When hexagonal Hf₂Zr₃VN₆ in P-62m, No. 189 is calculated with r²SCAN, the cell volume per atom is 11.5 Å³/atom. When tetragonal CuAgZnGeS₄ in I-4, No. 82 is calculated with r²SCAN, the cell volume per atom is 19.9 Å³/atom. We ran optPBE-vdW on CsCl-type KH in Pm-3m (-2.4% biaxial strain in the (001) plane) and found that its cell volume per atom is 18.5 Å³/atom. When unstrained KH (Fm-3m) is measured, the volume is 23.15 Å³/atom (diffraction). When hexagonal PtAg in P6₃/mmc, No. 194 is calculated with BLYP, the cell volume per atom is 17.7 Å³/atom. When hexagonal HgP₂ in P6₃/mmc, No. 194 (external pressure of 2 GPa) is calculated with vdW-DF (remark: doubtful: it relaxed to a cell whose proportions differ from the given one's by over 8%), the cell volume per atom is 22.1 Å³/atom. When rhombohedral CaMgPH in R-3m, No. 166 is calculated with HSE06, the cell volume per atom is 18.5 Å³/atom. When rhombohedral RbAu₃Si in R3m, No. 160 is calculated with N12, the cell volume per atom is 23.0 Å³/atom. When CrB-type nickel monoboride (uniaxial strain ε = -3% along [010]) is calculated with PBEsol, the cell volume per atom is 7.8 Å³/atom. Experimentally, unstrained NiB (Cmcm) has a volume of 8.02 Å³/atom (diffraction).